DFT results

[PBEsol] W₃Ru [Pm3̄m, cubic]: density = 17.79 g/cm³, mean distance to the nearest neighbour = 2.782 Å, lattice constant a = 3.935 Å, mean distance from the Ru site to its 12 nearest neighbours = 2.782 Å
[PBEsol] YScCu2 [Fm-3m]: density = 5.901 g/cm³, mean distance to the nearest neighbour = 2.878 Å, lattice constant a = 6.648 Å, mean distance from Y to its 8 nearest neighbours = 2.878 Å, mean distance from Sc to its 8 nearest neighbours = 2.878 Å
[PBEsol] Ru₃Pd [Pm3̄m, cubic]: density = 12.52 g/cm³, mean distance to the nearest neighbour = 2.678 Å, lattice constant a = 3.787 Å, mean distance from Pd to its 12 nearest neighbours = 2.678 Å, mean distance from Ru to its 12 nearest neighbours = 2.678 Å
[PBEsol] Ti₃RuOs₂ [P3̄m1, trigonal]: density = 12.13 g/cm³, mean distance to the nearest neighbour = 2.643 Å, lattice constant a = 4.320 Å, lattice constant c = 5.296 Å, mean distance from Os to its 8 nearest neighbours = 2.647 Å, mean distance from Ru to its 8 nearest neighbours = 2.646 Å
[PBEsol] CdMg₂N₂ [P3̄m1, trigonal]: density = 4.981 g/cm³, mean distance to the nearest neighbour = 2.180 Å, lattice constant a = 3.522 Å, lattice constant c = 5.867 Å, mean distance from the Cd site to its 6 nearest neighbours = 2.571 Å
[PBEsol] CuAu-ordered InGaSb₂: density = 5.631 g/cm³, mean distance to the nearest neighbour = 2.707 Å, lattice constant a = 4.464 Å, lattice constant c = 6.335 Å, mean distance from the Sb site to its 4 nearest neighbours = 2.738 Å
[PBEsol] Lu3TiN4 [Pm-3m]: density = 10.81 g/cm³, mean distance to the nearest neighbour = 2.294 Å, lattice constant a = 4.588 Å, mean distance from Lu to its 6 nearest neighbours = 2.294 Å, mean distance from Ti to its 6 nearest neighbours = 2.294 Å
[PBEsol] cobalt monotelluride [P6₃/mmc, hexagonal]: density = 9.265 g/cm³, mean distance to the nearest neighbour = 2.577 Å, lattice constant a = 3.853 Å, lattice constant c = 5.201 Å, mean distance from the Co site to its 6 nearest neighbours = 2.577 Å [measured: density = 8.77 g/cm³ (B8), a = 3.88, c = 5.37 Å (B8)]
[PBEsol] Ga2InP3 [P3m1]: density = 4.404 g/cm³, mean distance to the nearest neighbour = 2.380 Å, lattice constant a = 3.946 Å, lattice constant c = 9.708 Å, mean distance from the In site to its 4 nearest neighbours = 2.494 Å
[r2SCAN] rock-salt CdS [Fm-3m]: density = 5.883 g/cm³, mean distance to the nearest neighbour = 2.732 Å, lattice constant a = 5.464 Å, mean distance from the S site to its 6 nearest neighbours = 2.732 Å [measured: a = 5.464 Å (powder); CdS (P63mc): density = 4.82 g/cm³ (300 K)]
[PBEsol] RuIrAgTi [P3m1, trigonal]: density = 12.52 g/cm³, mean distance to the nearest neighbour = 2.676 Å, lattice constant a = 2.739 Å, lattice constant c = 9.164 Å, mean distance from the Ti site to its 12 nearest neighbours = 2.776 Å
[PBEsol] NbCo₂Ga [P4/mmm, tetragonal]: density = 9.300 g/cm³, mean distance to the nearest neighbour = 2.502 Å, lattice constant a = 2.763 Å, lattice constant c = 6.560 Å, mean distance from the Ga site to its 8 nearest neighbours = 2.450 Å